Calculated properties

LDA run on Sn2VS6 (space group R-3) finished: density of states within about 0.2 eV of the Fermi level = 0.414 states/eV per atom
GGA-PBEsol run on CoMn2Cr (space group Fm-3m) (remark: doubtful) finished: density of states within about 0.2 eV of the Fermi level = 0.388 states/eV per atom, mean Fermi velocity = 3.208 10⁵ m/s, spin polarisation near the Fermi level = 30.53 %, shear modulus (Hill average) = 114.7 GPa, Young's modulus (Hill average) = 288.1 GPa, elastic constant C11 = 321.9 GPa
r²SCAN run on Au2Pd6V (space group C2/m) finished: density of states within about 0.2 eV of the Fermi level = 0.828 states/eV per atom, spin polarisation near the Fermi level = 36.56 %, largest spin moment on one atom = 1.734 μB
r²SCAN run on Al3InN3P (space group Cm) finished: density of states within about 0.2 eV of the Fermi level = 0.053 states/eV per atom, shear modulus (Hill average) = 49.21 GPa, Young's modulus (Hill average) = 127.1 GPa, Poisson's ratio (Hill average) = 0.291, longitudinal speed of sound in a polycrystal = 6.744 km/s, transverse speed of sound in a polycrystal = 3.659 km/s
HSE06 run on PtSc6Se2 (space group P-62m) finished: density of states within about 0.2 eV of the Fermi level = 0.799 states/eV per atom
vdW-DF-cx run on Ba3GeAlSn2 (space group Imm2) finished: density of states within about 0.2 eV of the Fermi level = 0.518 states/eV per atom
r²SCAN run on AuCuPdSn (space group Ama2) finished: density of states within about 0.2 eV of the Fermi level = 0.359 states/eV per atom
r2SCAN+rVV10 run on CrCu2Br6 (space group R3), with the lattice vectors of Cu2CrCl6 finished: density of states within about 0.2 eV of the Fermi level = 0.468 states/eV per atom, spin polarisation near the Fermi level = -74.38 %, largest spin moment on one atom = 2.995 μB
r2SCAN+D3(BJ) run on SrO4 (space group P2/m) (remark: doubtful: a missing or small moment may come from starting with too little spin, or none) finished: density of states within about 0.2 eV of the Fermi level = 1.134 states/eV per atom
r2SCAN+SOC run on Zn3La2Mg (space group P4/mmm), +4.5% shear, axes [110] and [001] finished: density of states within about 0.2 eV of the Fermi level = 0.755 states/eV per atom, energy relative to the unstrained cell = 4.400 meV/atom, shear stress = 1.371 GPa
r²SCAN run on CoPt7 (space group Fm-3m), with the lattice vectors of Ru7Co finished: density of states within about 0.2 eV of the Fermi level = 0.989 states/eV per atom, spin polarisation near the Fermi level = -13.29 %, largest spin moment on one atom = 2.233 μB
r²SCAN run on FeRe (space group Pmma), with the lattice vectors of MnFe finished: density of states within about 0.2 eV of the Fermi level = 0.723 states/eV per atom, mean Fermi velocity = 4.984 10⁵ m/s
r2SCAN-L run on WNb3Ta4 (space group P4/mmm), ε_[100] = +0.8%, uniaxial finished: density of states within about 0.2 eV of the Fermi level = 1.295 states/eV per atom
AM05 run on Cu2YAl (space group Fm-3m), with the lattice vectors of AlYAg2 finished: density of states within about 0.2 eV of the Fermi level = 0.451 states/eV per atom, mean Fermi velocity = 6.000 10⁵ m/s
HSE06 run on Fe3Co3Pt2 (space group Fmmm), -0.75% biaxial strain in the (010) plane (remark: doubtful: the cells may be in different spin or electronic states, so their differences needn't come from the stated change) finished: density of states within about 0.2 eV of the Fermi level = 0.226 states/eV per atom, spin polarisation near the Fermi level = -36.36 %, largest spin moment on one atom = 3.369 μB
r²SCAN run on Ba3Ga4Ge2 (space group C2/m), +1.5% biaxial strain in the (001) plane, other dimensions held finished: density of states within about 0.2 eV of the Fermi level = 0.386 states/eV per atom, energy relative to the unstrained cell = 3.984 meV/atom, mean in-plane stress, positive in tension = 1.578 GPa
GGA-PBEsol run on LaPtGe2 (space group Cmcm), +3.6% uniaxial strain along [010], other dimensions held finished: density of states within about 0.2 eV of the Fermi level = 0.362 states/eV per atom, energy relative to the unstrained cell = 13.47 meV/atom, uniaxial stress, positive in tension = 5.676 GPa
vdW-DF3-opt2 run on SnHg3S4 (space group Pm-3m) finished: density of states within about 0.2 eV of the Fermi level = 0.190 states/eV per atom
r²SCAN run on HgCdSn2Te4 (space group P2/m) finished: density of states within about 0.2 eV of the Fermi level = 0.245 states/eV per atom
rVV10 run on Cu2MnGeS4 (space group I-42m), -1% biaxial strain in the (001) plane finished: density of states within about 0.2 eV of the Fermi level = 0.135 states/eV per atom, spin polarisation near the Fermi level = 23.02 %, largest spin moment on one atom = 4.073 μB, energy relative to the unstrained cell = 1.072 meV/atom, mean in-plane stress, positive in tension = -0.850 GPa; vs lab value: unstrained Cu2MnGeS4 (Pmn21): ordered moment = 4.3 μB (for Mn, neutron diffraction)
MS-PBEl run on RuCrV6 (space group P4/mmm) finished: density of states within about 0.2 eV of the Fermi level = 1.050 states/eV per atom
r²SCAN run on LaInH6 (space group R-3m), on the lattice of LaRhH6 finished: density of states within about 0.2 eV of the Fermi level = 0.067 states/eV per atom
LDA run on body-centered cubic Sn, at 3 GPa finished: density of states within about 0.2 eV of the Fermi level = 0.564 states/eV per atom, mean Fermi velocity = 15.02 10⁵ m/s
AM05 run on Nb4Ti (space group I4/m), with the lattice vectors of TiMo4 finished: density of states within about 0.2 eV of the Fermi level = 1.435 states/eV per atom
BEEF-vdW run on V5Ti (space group Cmmm) finished: density of states within about 0.2 eV of the Fermi level = 1.820 states/eV per atom
GGA-PBEsol run on Co3PdSc4 (space group R-3m) finished: density of states within about 0.2 eV of the Fermi level = 0.658 states/eV per atom
AM05 run on TaZrHfS6, isolated sheet finished: density of states within about 0.2 eV of the Fermi level = 0.313 states/eV per atom
HISS run on Pd4NiCuSn2 (space group Pmmm) finished: density of states within about 0.2 eV of the Fermi level = 0.293 states/eV per atom, shear modulus (Hill average) = 53.13 GPa, Young's modulus (Hill average) = 143.3 GPa, Poisson's ratio (Hill average) = 0.349, longitudinal speed of sound in a polycrystal = 4.591 km/s, transverse speed of sound in a polycrystal = 2.213 km/s
LDA run on Fe2PtNi5 (space group Cmmm), +1.5% biaxial strain in the (001) plane finished: density of states within about 0.2 eV of the Fermi level = 0.880 states/eV per atom, spin polarisation near the Fermi level = -60.43 %, largest spin moment on one atom = 2.823 μB
mTASK run on Cr5Ni3 (space group Cmmm) finished: density of states within about 0.2 eV of the Fermi level = 0.904 states/eV per atom
mBEEF run on Ir4FeLa2Ge3 (space group P-4m2) (remark: not the ground state) finished: density of states within about 0.2 eV of the Fermi level = 0.591 states/eV per atom, spin polarisation near the Fermi level = -24.36 %, largest spin moment on one atom = 2.832 μB
HSE06 run on GaNi5P (space group P4/mmm), ε_biax = -2% in the (100) plane finished: density of states within about 0.2 eV of the Fermi level = 0.096 states/eV per atom, energy relative to the unstrained cell = 9.076 meV/atom, mean in-plane stress, positive in tension = -6.823 GPa